Ag2Pd2SnSb (#99) was studied in PBEsol, where its average volume per atom equals 18 Å³ per atom.
When CaWO4 (I41/a) is measured, the volume is 13.03 Å³/atom (diffraction). CaWO4 (I41/a) was studied in MACE-MPA-0+D3(BJ) (machine-learned potential), where its average volume per atom equals 13 Å³ per atom.
CaMgFe4O6 (C2/m) was studied in PBEsol, where its average volume per atom equals 10 Å³ per atom.
Within HSE06, YNiP2 (#119) is found to have an average volume per atom of 16 Å³ per atom.
In the lab, SiAs2 (Pa-3) shows a volume of 18.21 Å³/atom (diffraction). Within LDA, cubic SiAs2 is found to have an average volume per atom of 18 Å³ per atom.
Within PET-OMat-S (machine-learned potential), Zr3Hf2TiGe2Si (Amm2) is found to have an average volume per atom of 19 Å³ per atom.
Mg2ScSn (P4/mmm) (+2.4% biaxial strain in the (001) plane) was studied in r²SCAN, where its average volume per atom equals 22 Å³ per atom.
SrAlInSnO6 (#146) was studied in MACE-MPA-0+D3(BJ) (machine-learned potential), where its average volume per atom equals 15 Å³ per atom.
Within HSE06, MoSi2-type Ti2Zn is found to have an average volume per atom of 16 Å³ per atom.
Y2CN2O2 (#194) (uniaxial strain ∥ [0001]: +1.5%) was studied in r²SCAN, where its average volume per atom equals 14 Å³ per atom.
Within PET-OMat-S (machine-learned potential), MgZnO2 (P4/nmm) (4 + 4 superlattice) is found to have an average volume per atom of 10 Å³ per atom.
Within MEAM (force field), δ-Al3Ni2 (P-3m1) (-2% uniaxial strain along [11-20]) is found to have an average volume per atom of 14 Å³ per atom.